Computed values

ordered NbAs₀.₂₅P₀.₇₅ (Cm, no. 8), under biaxial strain of +3% in the (001) plane
functional: MACE-MPA-0 (machine-learned potential)
volume: 16.6 Å3/atom

Co₃CdO₄ (Pm, no. 6)
functional: PBEsol
remark: not the ground state
volume: 11.9 Å3/atom

Al₂CuNi (Cm, no. 8)
functional: SevenNet-0 (machine-learned potential)
volume: 12.8 Å3/atom

ordered Ge₀.₂Si₀.₈ (R3m, no. 160), uniaxially strained by +2% along [0001]
functional: Tersoff (force field)
volume: 20.8 Å3/atom

Co₅Ir (C2/m, no. 12), uniaxially strained by +0.5% along [100]
functional: PBEsol
volume: 11.1 Å3/atom

WSnO₅ (Pm, no. 6), uniaxially strained by -1.2% along [100]
functional: PBE
volume: 13.7 Å3/atom

delafossite silver indium oxide
functional: r²SCAN
volume: 14.8 Å3/atom
lab value: volume 14.63 Å³/atom (diffraction)

BAlPSb (Pmm2, no. 25)
functional: PET-MAD-S 1.6 (machine-learned potential)
volume: 19.1 Å3/atom